rev-vdW-DF2 gives trigonal AlBiSb2Te5 (P3m1) an a-axis length of 4.335 angstrom, a unit-cell parameter c of 17.35 angstrom, a theoretical density of 6.571 g/cm³ and an average nearest-neighbor distance ⟨dNN⟩ of 3.041 angstrom.
PBEsol predicts that monoclinic Ba2LaO6Ta (C2/m) has an a-axis length of 10.48 angstrom, a unit cell dimension b of 6.063 angstrom, a unit-cell parameter c of 6.148 angstrom, a theoretical density of 7.173 g/cm³, an average nearest-neighbor distance ⟨dNN⟩ of 2.178 angstrom and a ∠(a, c) of the conventional cell of 125.1 degrees.
PBEsol gives monoclinic AlGaO8Sc2Si (Cm) (under biaxial strain of +2% in the (010) plane) an a-axis length of 11.71 angstrom, a unit cell dimension b of 2.893 angstrom, a unit-cell parameter c of 9.857 angstrom, a theoretical density of 4.093 g/cm³, an average nearest-neighbor distance ⟨dNN⟩ of 1.884 angstrom and a shortest center-to-vertex distance in the Sc coordination polyhedron of 1.948 angstrom.
PBEsol gives orthorhombic O4TiW (Pnc2) (uniaxially strained by -1.6% along [100]) an a-axis length of 4.862 angstrom, a unit cell dimension b of 4.650 angstrom, a unit-cell parameter c of 5.640 angstrom, a theoretical density of 7.703 g/cm³, an average nearest-neighbor distance ⟨dNN⟩ of 1.940 angstrom and a shortest center-to-vertex distance in the O coordination polyhedron of 1.925 angstrom.
PBEsol gives SiGe (I-4m2) (+2% uniaxial strain along [110]) an a-axis length of 3.954 angstrom, a unit-cell parameter c of 16.50 angstrom, a theoretical density of 3.890 g/cm³, an average nearest-neighbor distance ⟨dNN⟩ of 2.398 angstrom, a shortest center-to-vertex distance in the Si coordination polyhedron of 2.378 angstrom and a longest Si–X distance (X = first-shell neighbor) of 2.407 angstrom.
PBE gives PdNiGeSi (Pmn21) (-0.5% biaxial strain in the (100) plane) an a-axis length of 3.368 angstrom, a unit cell dimension b of 5.698 angstrom, a unit-cell parameter c of 6.016 angstrom, a theoretical density of 7.646 g/cm³, an average nearest-neighbor distance ⟨dNN⟩ of 2.406 angstrom and a shortest center-to-vertex distance in the Pd coordination polyhedron of 2.454 angstrom.
r2SCAN predicts that Cd2Mg2S3Te (Pmmm) (at 8 GPa) has an a-axis length of 3.788 angstrom, a unit cell dimension b of 5.396 angstrom, a unit-cell parameter c of 7.613 angstrom, a theoretical density of 5.305 g/cm³, an average nearest-neighbor distance ⟨dNN⟩ of 2.626 angstrom and a shortest center-to-vertex distance in the Cd coordination polyhedron of 2.566 angstrom.
PBE+D3(BJ) gives trigonal S4Se4Sn3Zr (P3m1) (under biaxial strain of +1.2% in the (0001) plane) an a-axis length of 3.768 angstrom, a unit-cell parameter c of 23.54 angstrom, a theoretical density of 5.113 g/cm³, an average nearest-neighbor distance ⟨dNN⟩ of 2.646 angstrom, a shortest center-to-vertex distance in the S coordination polyhedron of 2.608 angstrom and a longest S–X distance (X = first-shell neighbor) of 2.615 angstrom.
PBE gives rhombohedral ordered Mg0.5Zn0.5GeO3 (R3) an a-axis length of 5.025 angstrom, a unit-cell parameter c of 14.02 angstrom, a theoretical density of 5.379 g/cm³ and an average nearest-neighbor distance ⟨dNN⟩ of 1.923 angstrom.
PBE+D3(BJ) gives monoclinic ordered W0.5Mo0.5Te2 (Pm) (under biaxial strain of +3% in the (001) plane) an a-axis length of 6.486 angstrom, a unit cell dimension b of 3.580 angstrom, a unit-cell parameter c of 12.98 angstrom, a theoretical density of 8.723 g/cm³, an average nearest-neighbor distance ⟨dNN⟩ of 2.739 angstrom and a shortest center-to-vertex distance in the Te coordination polyhedron of 2.691 angstrom.
PBE predicts that YNi2B2C (I4/mmm) has an a-axis length of 3.546 angstrom, a unit-cell parameter c of 10.40 angstrom, a theoretical density of 6.093 g/cm³, an average nearest-neighbor distance ⟨dNN⟩ of 1.861 angstrom, a shortest center-to-vertex distance in the Y coordination polyhedron of 2.507 angstrom and a longest Y–X distance (X = first-shell neighbor) of 2.507 angstrom. In experiments on YNi2B2C (I4/mmm), a = 3.533 Å (diffraction).
PBEsol gives rhombohedral ordered AlP0.5As0.5 (R3m) (under biaxial strain of +1.5% in the (11-20) plane) an a-axis length of 3.977 angstrom, a unit-cell parameter c of 19.61 angstrom, a theoretical density of 3.002 g/cm³, an average nearest-neighbor distance ⟨dNN⟩ of 2.409 angstrom, a shortest center-to-vertex distance in the As coordination polyhedron of 2.443 angstrom and a longest As–X distance (X = first-shell neighbor) of 2.483 angstrom.
LDA predicts that monoclinic Cd6S2SeTe3 (Cm) (under biaxial strain of +1% in the (001) plane) has an a-axis length of 16.24 angstrom, a unit cell dimension b of 4.385 angstrom, a unit-cell parameter c of 10.19 angstrom, a theoretical density of 5.713 g/cm³, an average nearest-neighbor distance ⟨dNN⟩ of 2.601 angstrom and a shortest center-to-vertex distance in the S coordination polyhedron of 2.506 angstrom.
PBEsol gives cubic copper monobromide (Pa-3) an a-axis length of 6.775 angstrom, a theoretical density of 6.127 g/cm³, an average nearest-neighbor distance ⟨dNN⟩ of 2.430 angstrom, a shortest center-to-vertex distance in the Br coordination polyhedron of 2.430 angstrom and a longest Br–X distance (X = first-shell neighbor) of 2.609 angstrom. Measurements on CuBr (F-43m) find a density of 5.05 g/cm³.
r2SCAN predicts that rhombohedral CdInO4Y (R3m) (P = 7.5 GPa) has an a-axis length of 3.559 angstrom, a unit-cell parameter c of 27.50 angstrom, a theoretical density of 6.279 g/cm³, an average nearest-neighbor distance ⟨dNN⟩ of 2.150 angstrom and a mean distance between the yttrium site and the 5 closest atoms of 2.126 angstrom.
PBEsol gives monoclinic ordered Ga0.8Al0.2P0.2As0.8 (Cm) (under biaxial strain of +0.75% in the (001) plane) an a-axis length of 13.27 angstrom, a unit cell dimension b of 4.003 angstrom, a unit-cell parameter c of 9.725 angstrom, a theoretical density of 4.726 g/cm³, an average nearest-neighbor distance ⟨dNN⟩ of 2.421 angstrom and a shortest center-to-vertex distance in the Al coordination polyhedron of 2.451 angstrom.
PBE gives hexagonal WSi2 (P6222) an a-axis length of 4.615 angstrom, a unit-cell parameter c of 6.646 angstrom, a theoretical density of 9.754 g/cm³ and an average nearest-neighbor distance ⟨dNN⟩ of 2.579 angstrom. Measurements on WSi2 (P6222) find a = 4.614, c = 6.414 Å (hexagonal) and a density of 10.12 g/cm³ (CrSi2 type (C40), X-ray density).
PBEsol gives orthorhombic As4Ca3Zn4 (Immm) (P = 10 GPa) an a-axis length of 3.837 angstrom, a unit cell dimension b of 7.861 angstrom, a unit-cell parameter c of 12.88 angstrom, a theoretical density of 5.826 g/cm³, an average nearest-neighbor distance ⟨dNN⟩ of 2.559 angstrom and a shortest center-to-vertex distance in the As coordination polyhedron of 2.408 angstrom.
PBEsol predicts that monoclinic C3N3Nb5Ta (Cm) has an a-axis length of 16.18 angstrom, a unit cell dimension b of 3.120 angstrom, a unit-cell parameter c of 5.434 angstrom, a theoretical density of 9.293 g/cm³, an average nearest-neighbor distance ⟨dNN⟩ of 2.183 angstrom and a ∠(a, c) of the conventional cell of 109.6 degrees.
PBEsol gives tetragonal O4RuSrZn (I4mm) an a-axis length of 3.767 angstrom, a unit-cell parameter c of 12.27 angstrom, a theoretical density of 6.065 g/cm³ and an average nearest-neighbor distance ⟨dNN⟩ of 1.961 angstrom.
PBEsol predicts that monoclinic Sb2Se5Sn2 (Cm) (under biaxial strain of +0.8% in the (001) plane) has an a-axis length of 13.10 angstrom, a unit cell dimension b of 5.857 angstrom, a unit-cell parameter c of 9.242 angstrom, a theoretical density of 5.829 g/cm³, an average nearest-neighbor distance ⟨dNN⟩ of 2.773 angstrom and a shortest center-to-vertex distance in the Se coordination polyhedron of 2.730 angstrom.
PBEsol gives trigonal silver thioaluminate (P3m1) an a-axis length of 3.496 angstrom, a unit-cell parameter c of 6.754 angstrom, a theoretical density of 4.623 g/cm³, an average nearest-neighbor distance ⟨dNN⟩ of 2.397 angstrom, a shortest center-to-vertex distance in the Ag coordination polyhedron of 2.389 angstrom and a longest Ag–X distance (X = first-shell neighbor) of 2.648 angstrom. Experimentally, it has a = 3.5, c = 6.84 Å (diffraction). Experimentally, AgAlS2 (chalcopyrite, I-42d) has a density of 3.94 g/cm³.
PBE predicts that AgAlMo2O8 (P2) (-3% biaxial strain in the (001) plane) has an a-axis length of 4.585 angstrom, a unit cell dimension b of 5.646 angstrom, a unit-cell parameter c of 5.131 angstrom, a theoretical density of 5.686 g/cm³, an average nearest-neighbor distance ⟨dNN⟩ of 1.868 angstrom and a shortest center-to-vertex distance in the Ag coordination polyhedron of 2.177 angstrom.
PBE gives monoclinic HfO4V (P2_1) an a-axis length of 5.591 angstrom, a unit cell dimension b of 4.742 angstrom, a unit-cell parameter c of 5.628 angstrom, a theoretical density of 7.127 g/cm³, an average nearest-neighbor distance ⟨dNN⟩ of 1.924 angstrom and a ∠(a, c) of the conventional cell of 113.6 degrees.
PBEsol gives tetragonal C2NTi2V (I4mm) an a-axis length of 2.968 angstrom, a unit-cell parameter c of 12.69 angstrom, a theoretical density of 5.490 g/cm³ and an average nearest-neighbor distance ⟨dNN⟩ of 2.086 angstrom.
r2SCAN predicts that monoclinic CHf3N2 (P2_1/m) (under biaxial strain of -1% in the (001) plane) has an a-axis length of 5.527 angstrom, a unit cell dimension b of 3.189 angstrom, a unit-cell parameter c of 7.934 angstrom, a theoretical density of 13.67 g/cm³, an average nearest-neighbor distance ⟨dNN⟩ of 2.245 angstrom and a shortest center-to-vertex distance in the C coordination polyhedron of 2.232 angstrom.
PBE+D3(BJ) gives trigonal ordered WS0.75Se1.25 (P3m1) (under biaxial strain of +2% in the (0001) plane) an a-axis length of 3.296 angstrom, a unit-cell parameter c of 24.89 angstrom, a theoretical density of 8.697 g/cm³, an average nearest-neighbor distance ⟨dNN⟩ of 2.486 angstrom, a shortest center-to-vertex distance in the Se coordination polyhedron of 2.538 angstrom and a longest Se–X distance (X = first-shell neighbor) of 2.547 angstrom.
PBE+U predicts that triclinic Fe3Ge2O7Tl3 (P-1) has an a-axis length of 7.702 angstrom, a unit cell dimension b of 10.14 angstrom and a unit-cell parameter c of 10.15 angstrom.
PBE gives FeB-type TiSi (Pnma) (-1.5% biaxial strain in the (001) plane) an a-axis length of 6.436 angstrom, a unit cell dimension b of 3.592 angstrom, a unit-cell parameter c of 5.045 angstrom, a theoretical density of 4.326 g/cm³, an average nearest-neighbor distance ⟨dNN⟩ of 2.469 angstrom and a shortest center-to-vertex distance in the Si coordination polyhedron of 2.386 angstrom. Experimentally, TiSi (Pnma) has a = 6.55, b = 3.64, c = 4.99 Å (published cell of synthetic TiSi, on the paper's own axes). Experimentally, unstrained TiSi (yeite, FeB type, Pnma) has a density of 4.24 g/cm³ (single crystal, calculated from EBSD cell and empirical formula).
PBEsol predicts that tetragonal AgNi (P4/mmm) (uniaxially strained by -1.2% along [001]) has an a-axis length of 2.709 angstrom, a unit-cell parameter c of 3.657 angstrom, a theoretical density of 10.31 g/cm³, an average nearest-neighbor distance ⟨dNN⟩ of 2.648 angstrom, a shortest center-to-vertex distance in the Ni coordination polyhedron of 2.648 angstrom and a longest Ni–X distance (X = first-shell neighbor) of 2.709 angstrom.
PBE gives monoclinic AgAs3Cu4S4 (Pm) an a-axis length of 5.473 angstrom, a unit cell dimension b of 3.883 angstrom, a unit-cell parameter c of 11.46 angstrom, a theoretical density of 4.892 g/cm³, an average nearest-neighbor distance ⟨dNN⟩ of 2.286 angstrom and a ∠(a, c) of the conventional cell of 94.80 degrees.
r2SCAN gives Sn5Se2Te3 (R-3m) (+2.4% uniaxial strain along [0001]) an a-axis length of 4.373 angstrom, a unit-cell parameter c of 55.10 angstrom, a theoretical density of 6.191 g/cm³, an average nearest-neighbor distance ⟨dNN⟩ of 3.108 angstrom, a shortest center-to-vertex distance in the Te coordination polyhedron of 3.174 angstrom and a longest Te–X distance (X = first-shell neighbor) of 3.180 angstrom.